Calculated properties

- Li3BaCuSe3 in Cmme: r²SCAN+rVV10 volume 20 Å³ per atom
- RbNbF6 (rubidium hexafluoroniobate) in Fm-3m: r²SCAN density 2.31 g/cm³, energy above competing phases 17 meV/atom, cohesive energy 4.94 eV/atom
- ordered Hg0.5Cd0.5S in I-42d: r²SCAN+rVV10 volume 25 Å³ per atom
- Y2Se2S in P21/m: HSE formation energy -2.2 eV per atom
- KBe2(BO3)F2 (KBBF) in R32: GGA-PBEsol rise of pressure for each kelvin at fixed volume and 300 K by PBEsol 1.84 MPa/K
- SnMgBa in P4/nmm: GGA-PBE net magnetic moment 0.0 μB per atom
- Ba5SrO2(CO4)2 in P2/c: GW (G0W0@r²SCAN) calculated band gap 6.1 eV
- BiY2O3Br3 in P4/nmm: HSE calculated band gap 3.4 eV
- ZnNa2H4 in Fddd: r²SCAN bulk modulus 25 GPa
- KF3 in R-3m: G0W0@r²SCAN least direct gap by G0W0 from r2SCAN 7.45 eV, excess of the least direct gap over the band gap by G0W0 from r2SCAN 0.02 eV
- GaNiY in Pnma: r²SCAN volume 18 Å³ per atom
- InAlTe3 in Cc: r²SCAN+rVV10 volume 34 Å³ per atom
- VMnO4 in P2/c: r²SCAN+U density 4.78 g/cm³, energy above competing phases 49 meV/atom, states at Fermi level 0.05 per eV per atom
- Cu6InO8Cl in Fm-3m: r²SCAN density 5.81 g/cm³, cohesive energy 4.08 eV/atom, states at Fermi level 0.23 per eV per atom
- BeVLiH5 in C2/c: r²SCAN formation energy -0.2 eV per atom
- MgWO4 (magnesium tungstate) in F-43m: r²SCAN calculated least direct gap 5.82 eV [experiment: MgWO4 (wolframite, monoclinic, P2/c): band gap = 4.06 eV]
- PrOI (praseodymium oxyiodide) in P4/nmm: r²SCAN+D4 (remark: 4f levels left out) exfoliation energy 11.7 meV/Å², depth of a free layer's highest filled level below the vacuum's 6.86 eV, calculated excess of a free layer's least direct gap over its band gap 0.36 eV, calculated excess of a free layer's band gap over the crystal's 0.16 eV, step in the vacuum level across a free layer 0.00 eV
- Ni3W3Si2P in P-62m: r²SCAN density 12.08 g/cm³, energy above competing phases 51 meV/atom, cohesive energy 5.99 eV/atom, states at Fermi level 0.60 per eV per atom
- Mn3Ni2O8 in R3m: r²SCAN formation energy -1.7 eV per atom
- tetragonal tin monoxide: r²SCAN+rVV10 net magnetic moment 0.0 μB per atom
- Sn4AuRb5 in P-1: HSE calculated least direct gap 1.41 eV
- Cr2Cs3H3F6 in Cm: r²SCAN+rVV10 volume 18 Å³ per atom
- BeCaH4 in I4_1/amd: r²SCAN density 1.36 g/cm³, cohesive energy 2.95 eV/atom
- Na2LiDyCl6 in R3: r²SCAN formation energy -2.3 eV per atom
- Al2SiO5 in P2_1: DD-r²SCANH excess of the least direct gap over the band gap by DD-r2SCANH 0.00 eV
- K2ZnSiO4 in Pc: r²SCAN net magnetic moment 0.0 μB per atom
- AuCsO in I4/mmm: HSE calculated least direct gap 2.47 eV
- Sc3O3(AsO4) in R3m: r²SCAN formation energy -3.0 eV per atom
- Al2BaTe4 in P4/nbm: r²SCAN+rVV10 calculated least direct gap 1.94 eV
- ScGeTe in P4/nmm, spin polarization neglected: r²SCAN volume 22 Å³ per atom
- Mg2Cu2BeSi in Cmcm: r²SCAN cohesive energy 3.43 eV/atom, states at Fermi level 0.192 per eV per atom
- Pd2TlSe3 in P-3m1: optB86b-vdW density 7.99 g/cm³, energy above competing phases -40 meV/atom, states at Fermi level 0.07 per eV per atom